Crystal, Symmetry, Case, Theory, Remark, Result, measured
ordered TiPtGe0.75Si0.25, "Amm2, #38", -, optB88-vdW, -, calculated largest energy gap near the Fermi level 0.907 eV; calculated highest occupied to lowest unoccupied eigenvalue gap 0.907 eV, -
Mg2Zn3S5, Cm, "neutral S vacancy (site 1 of 5), 30-atom cell", HSE06@PBE, -, calculated largest energy gap near the Fermi level 2.508 eV; calculated highest occupied to lowest unoccupied eigenvalue gap 2.508 eV, -
ordered Mg0.75Hg0.25S0.25Te0.75, "P3m1, #156", -, HSE06@PBE, -, calculated largest energy gap near the Fermi level 1.373 eV; calculated highest occupied to lowest unoccupied eigenvalue gap 1.373 eV, -
CsBr, I4/mmm, under -1.5% of biaxial strain in the (001) plane, GGA-PBE, -, calculated largest energy gap near the Fermi level 4.322 eV; calculated highest occupied to lowest unoccupied eigenvalue gap 4.322 eV, unstrained CsBr (Pm-3m): band gap = 7.5 eV (mean value)
RbPb2I5, "I4/mcm, #140", "point defect Se_I (4-fold site), 5% Se-doped", HSE06@PBE, -, calculated largest energy gap near the Fermi level 1.650 eV; calculated highest occupied to lowest unoccupied eigenvalue gap 1.100 eV; net μ_spin per cell 1 Bohr magnetons; largest local spin magnetic moment μ_spin 0.320 Bohr magnetons, -
ordered CdS0.25Se0.75, "Cm, #8", -, PBEsol0, -, calculated largest energy gap near the Fermi level 2.208 eV; calculated highest occupied to lowest unoccupied eigenvalue gap 2.208 eV, -
ordered Hf0.75Zr0.25O2, "P-42m, #111", "point defect In_Zr, 1/4 substitution", HSE06 hybrid DFT, -, calculated largest energy gap near the Fermi level 5.782 eV; calculated highest occupied to lowest unoccupied eigenvalue gap 0.000 eV; net μ_spin per cell 1 Bohr magnetons; largest local spin magnetic moment μ_spin 0.041 Bohr magnetons, -
ordered Si0.5Ge0.5, "I-4m2, #119", -, optB88-vdW, -, calculated largest energy gap near the Fermi level 0.639 eV; calculated highest occupied to lowest unoccupied eigenvalue gap 0.639 eV, "Si0.5Ge0.5 (alloy, amorphous): optical gap = 1.45 eV (film, hydrogenated a-Si,Ge:H, about 50 at.% Ge, glow discharge, Tauc plot)"
MgSiP2O8, "Amm2, #38", "neutral point defect V_P (site 1 of 2), supercell size: 24 atoms", GGA-PBEsol, "doubtful: the moment doesn't fit the electron count, so bands are partly filled on this k-mesh", calculated largest energy gap near the Fermi level 3.074 eV; calculated highest occupied to lowest unoccupied eigenvalue gap 0.000 eV, -
LaAgHf2O6, Pmn21, -, HSEsol, -, calculated largest energy gap near the Fermi level 4.227 eV; calculated highest occupied to lowest unoccupied eigenvalue gap 4.227 eV, -
ZrOS, "P213, #198", "point defect N_O, 25% N-doped", GGA-PBE, -, calculated largest energy gap near the Fermi level 2.266 eV; calculated highest occupied to lowest unoccupied eigenvalue gap 0.000 eV, -
BiSc3Se2Te3S, -, isolated sheet, HSE06 hybrid DFT, -, calculated largest energy gap near the Fermi level 1.594 eV; calculated highest occupied to lowest unoccupied eigenvalue gap 1.594 eV, -
BiTeCl, P63mc, "S substituting for Cl, 1 in 8", PBE0, -, calculated largest energy gap near the Fermi level 1.340 eV; calculated highest occupied to lowest unoccupied eigenvalue gap 0.710 eV; net μ_spin per cell 0.999 Bohr magnetons; largest local spin magnetic moment μ_spin 0.260 Bohr magnetons, "undoped BiTeCl (polar hexagonal layered, P63mc): band gap = 0.7 eV (optical spectroscopy)"
Li6ZnCl8, "Fm-3m, #225", "neutral point defect F_i, supercell size: 30 atoms", HSE06@PBE, -, calculated largest energy gap near the Fermi level 3.472 eV; calculated highest occupied to lowest unoccupied eigenvalue gap 1.923 eV; net μ_spin per cell 1 Bohr magnetons; largest local spin magnetic moment μ_spin 0.245 Bohr magnetons, -
ordered Sn0.2Si0.8C, "Cm, #8", -, HSE06 hybrid DFT, -, calculated largest energy gap near the Fermi level 1.813 eV; calculated highest occupied to lowest unoccupied eigenvalue gap 1.813 eV, -
ordered BiSbSe0.5S1.5Te, -, "neutral point defect S_Sb (3-fold site) in a sheet, supercell size: 20 atoms", WC, -, calculated largest energy gap near the Fermi level 0.689 eV; calculated highest occupied to lowest unoccupied eigenvalue gap 0.000 eV, -
2H delafossite CuInO2, -, -, HSE06 hybrid DFT, -, calculated largest energy gap near the Fermi level 1.615 eV; calculated highest occupied to lowest unoccupied eigenvalue gap 1.615 eV, -
α-Si3N4, -, "point defect O_N (site 2 of 4), 1/16 substitution", PBEsol+D3(BJ), -, calculated largest energy gap near the Fermi level 4.109 eV; calculated highest occupied to lowest unoccupied eigenvalue gap 0.000 eV, "undoped Si3N4 (P31c): optical gap = 5.6 eV (powder, diffuse reflectance edge)"
Pb3MgSe2Te2, "R-3m, #166", -, r2SCAN meta-GGA, -, calculated largest energy gap near the Fermi level 0.662 eV; calculated highest occupied to lowest unoccupied eigenvalue gap 0.662 eV, -
ordered In0.5Ga0.5Se, "P63mc, #186", "neutral point defect Ga_In, supercell size: 32 atoms", PBE+D3(BJ), -, calculated largest energy gap near the Fermi level 0.406 eV; calculated highest occupied to lowest unoccupied eigenvalue gap 0.406 eV, -
LiHFePO5, "P-1, #2", "neutral point defect V_O (site 5 of 5), supercell size: 36 atoms", GGA-PBE, not the ground state; doubtful, calculated largest energy gap near the Fermi level 0.378 eV; calculated highest occupied to lowest unoccupied eigenvalue gap 0.000 eV, -
21R-SiC, -, "point defect N_C (site 6 of 7), 4.76% N-doped", optB86b-vdW, -, calculated largest energy gap near the Fermi level 1.679 eV; calculated highest occupied to lowest unoccupied eigenvalue gap 0.000 eV, "undoped SiC (21R, R3m): band gap = 2.86 eV (exciton energy gap, at 4.2 or 6 K)"
ordered YAl0.5In0.5N2, "R3m, #160", "neutral point defect Al_In, supercell size: 32 atoms", HSE06@PBE, -, calculated largest energy gap near the Fermi level 2.087 eV; calculated highest occupied to lowest unoccupied eigenvalue gap 2.087 eV, -
γ-CuBr, F-43m, -, GGA-PBEsol, -, calculated largest energy gap near the Fermi level 0.351 eV; calculated highest occupied to lowest unoccupied eigenvalue gap 0.351 eV, band gap = 3.1 eV (zincblende)
MgCd2Zn3O6, P3m1, "neutral O vacancy (site 2 of 6), 36-atom cell", HSEsol, -, calculated largest energy gap near the Fermi level 1.607 eV; calculated highest occupied to lowest unoccupied eigenvalue gap 1.607 eV, -
orthorhombic Ba2SiO4, Pnma, "neutral O vacancy (site 1 of 3), 28-atom cell", PBE0@PBE, -, calculated largest energy gap near the Fermi level 4.009 eV; calculated highest occupied to lowest unoccupied eigenvalue gap 4.009 eV, -
ordered Ge0.5Si2.5N4, "R-3m, #166", "neutral point defect V_Si (6-fold site), supercell size: 28 atoms", r2SCAN meta-GGA, doubtful, calculated largest energy gap near the Fermi level 0.734 eV, -
TiSi2O6, "C2, #5", -, HSE03, -, calculated largest energy gap near the Fermi level 5.625 eV; calculated highest occupied to lowest unoccupied eigenvalue gap 5.625 eV, -
InBr, "Cmcm, #63", "point defect S_Br, 1/12 substitution", DFT-LDA, -, calculated largest energy gap near the Fermi level 0.751 eV; calculated highest occupied to lowest unoccupied eigenvalue gap 0.000 eV, "undoped InBr (Cmcm): band gap = 2.13 eV (single crystal, 2 K, wavelength-modulated absorption)"
beta-GaS, -, "neutral point defect V_Ga, biaxial ε∥ = +1% on (0001), 32 atoms/cell", vdW-DF2, "doubtful: the moment doesn't fit the electron count, so bands are partly filled on this k-mesh", calculated largest energy gap near the Fermi level 0.767 eV; calculated highest occupied to lowest unoccupied eigenvalue gap 0.000 eV, undoped GaS (P63/mmc): band gap = 2.53 eV
BiCuSeO, "P4/nmm, #129", "point defect Br_Se, 1/8 substitution", GGA-PBEsol, -, calculated largest energy gap near the Fermi level 0.315 eV; calculated highest occupied to lowest unoccupied eigenvalue gap 0.000 eV, "undoped BiCuSeO (ZrSiCuAs type, P4/nmm): band gap = 0.8 eV (approximate)"
layered hexagonal AlN, P63/mmc, "Ga substituting for Al, 1 in 16", HSE06@PBE, -, calculated largest energy gap near the Fermi level 4.423 eV; calculated highest occupied to lowest unoccupied eigenvalue gap 4.423 eV, "undoped AlN (phase not stated): band gap = 6.2 eV (298 K, second group's measurement, ±0.1 eV, optical absorption)"